Simulation summary

PET-MAD-S 1.6 (machine-learned potential) run on ZnMg3SeTe3 in Pmm2 finished: E_form = -1.0 eV per atom
LDA run on IrRh in P-6m2 finished: DOS within ~0.2 eV of EF = 1.415 states/eV per atom, mean carrier speed at the Fermi energy = 4.277 10⁵ m/s, Drude plasma energy ħω_p averaged over directions = 8.190 eV, in-plane Drude plasma frequency = 7.850 eV, Drude plasma energy ħω_p along the c axis = 8.832 eV, directionally averaged resistivity–mean free path product = 4.064 10⁻¹⁶ Ω m²
PBEsol run on 4H-silicon carbide in P6_3mc, external pressure of 10 GPa (remark: without LO-TO splitting) finished: highest optical phonon frequency at Γ = 947 cm⁻¹; vs experiment: SiC (3C (zinc blende), F-43m) at ambient pressure: highest zone-centre phonon 797.5 cm⁻¹ (292 K, FTIR reflectance)
PET-OMat-S+D3(BJ) (machine-learned potential) run on InGaBP3 in P3m1, -2% axial strain in the [0001] direction finished: V/N = 19 Å^3/atom